Simulation summary

Compound & Symmetry & Case & expt. & Theory & Remark & Result \\
\hline
FeMoWNb & No. 44 & - & - & HSE & - & calculated band gap 0.0 eV \\
Ti$_{2}$NAs & No. 194 & - & - & PET-OMat-S (machine-learned potential) & - & heat of formation -1.3 eV atom⁻¹ \\
selenium monosulfide & No. 1 & - & - & rVV10 & doubtful: it relaxed to a cell whose proportions differ from the given one's by over 8%; without LO-TO splitting & maximum zone-center phonon frequency (no LO-TO splitting) 392 cm-1 \\
Zn$_{2}$La$_{2}$AsSbO$_{2}$ & No. 99 & - & - & GAM & - & C13 28.29 GPa; C33 69.36 GPa; C44 17.28 GPa; Hill-averaged Poisson ratio 0.277; polycrystalline longitudinal elastic wave velocity v$_{l}$ 3.778 km s⁻¹; speed of sound (shear waves, polycrystal) 2.100 km s⁻¹ \\
IrPdGe & No. 129 & - & - & HSE & - & DOS near E$_{F}$ (about ±0.2 eV) 0.500 states/eV per atom \\
sodium diselenide & No. 194 & - & formation enthalpy = -193.9 kJ/mol (reaction calorimetry in liquid ammonia) & GGA-PBEsol & - & heat of formation -0.8 eV atom⁻¹ \\
AgNi2VS4 & P-42m & +2.4% uniaxial strain along [110] & - & GGA-PBEsol & without LO-TO splitting & maximum zone-center phonon frequency (no LO-TO splitting) 446 cm-1 \\
SnZrHfSe$_{6}$ & No. 149 & -1.5% biaxial strain in the (0001) plane & - & revTPSS & doubtful: the gap is so narrow that the bands may be crossed or inverted & calculated band gap 0.0 eV \\
PdMoV$_{2}$ & No. 129 & - & - & HSE & doubtful: it includes the strain energy of another functional's geometry & heat of formation -0.2 eV atom⁻¹ \\
Ga$_{2}$In$_{2}$AsSbP$_{2}$ & No. 6 & at 0.5 GPa & - & HSE & without LO-TO splitting & maximum zone-center phonon frequency (no LO-TO splitting) 362 cm-1 \\
Al$_{2}$NP & No. 8 & -3% uniaxial strain along [100] & - & HSE & - & calculated E$_{g}$ (direct) 1.013 eV \\
Sr2GeO4 & I4/mmm & - & - & RS-DDH & - & calculated E$_{g}$ (direct) 5.741 eV \\
SnGe & No. 51 & - & - & GGA-PBEsol & - & DOS near E$_{F}$ (about ±0.2 eV) 0.100 states/eV per atom \\
Cu3TaSe3Te & R3m & - & - & AM05+U & - & reciprocal of the direction-averaged inverse hole effective mass 0.531 m0 \\
InGa3Al2P6 & Pmm2 & - & - & GFN1-xTB (tight binding) & - & min. optical phonon freq. at Γ (imag. as negative) 57.98 cm-1 \\
SnZr$_{6}$Al & No. 187 & on the lattice of MgZr6Sn & - & GGA-PBEsol & - & average distance from each atom to its closest neighbor 3.081 angstrom; average of the 12 shortest interatomic distances from the Al site 3.116 angstrom \\